{"compound": "Sc3Ru2Ga", "space_group": "P4/mmm", "system": "-1% biaxial strain in the (001) plane", "method": "MACE-MPA-0 (machine-learned potential)", "volume per atom [A^3/atom]": 17}
{"compound": "Pb2ZrTiO6", "space_group": "Pmm2", "system": "-0.75% biaxial strain in the (001) plane", "method": "PBEsol", "volume per atom [A^3/atom]": 14}
{"compound": "RbKCdO₂", "space_group": "I4mm, tetragonal", "system": "(001) biaxial strain, ε = -3%", "method": "HSE06", "volume per atom [A^3/atom]": 23}
{"compound": "hexagonal cadmium(II) telluride", "system": "(10-10) biaxial strain, ε = -1.6%", "observed": "unstrained CdTe (F-43m): volume 34.01 Å³/atom (diffraction)", "method": "PBEsol", "volume per atom [A^3/atom]": 33}
{"compound": "TaMnSe₅", "space_group": "P2₁/m, monoclinic", "method": "r2SCAN+rVV10", "remark": "not the ground state", "volume per atom [A^3/atom]": 22}
{"compound": "MgLa₂ZrO₆", "space_group": "R-3, rhombohedral", "method": "r2SCAN+rVV10", "volume per atom [A^3/atom]": 13}
{"compound": "BaNbP₂O₈", "space_group": "P-3m1, trigonal", "method": "r²SCAN", "volume per atom [A^3/atom]": 15}
{"compound": "Cu₂S₃", "space_group": "R-3m, rhombohedral", "method": "rVV10", "volume per atom [A^3/atom]": 16}
{"compound": "Nb₁₅Co", "space_group": "Cmmm, orthorhombic", "system": "uniaxial strain ε = +0.8% along [010]", "method": "PBEsol", "volume per atom [A^3/atom]": 17}
{"compound": "Zn₃TlInSe₆", "space_group": "R3, rhombohedral", "method": "SevenNet-0 (machine-learned potential)", "volume per atom [A^3/atom]": 27}
{"compound": "TaRu₃", "space_group": "I4/mmm, tetragonal", "method": "r²SCAN", "volume per atom [A^3/atom]": 15}
{"compound": "AlTeS", "space_group": "P2₁/c, monoclinic", "method": "r²SCAN", "volume per atom [A^3/atom]": 23}
{"compound": "cubic Laves phase HfFe₂", "method": "PET-OMat-S (machine-learned potential)", "volume per atom [A^3/atom]": 14}
{"compound": "Sc5Sb4Te", "space_group": "I4/m", "method": "WC", "volume per atom [A^3/atom]": 25}
{"compound": "Ti5Ir", "space_group": "C2/m", "method": "PET-OMAD-S (machine-learned potential)", "volume per atom [A^3/atom]": 16}
{"compound": "CO2", "space_group": "Cmce", "system": "at 0.5 GPa", "observed": "CO2 (Pa-3) at ambient pressure: volume 14.82 Å³/atom (150 K, diffraction)", "method": "optB86b-vdW", "volume per atom [A^3/atom]": 13}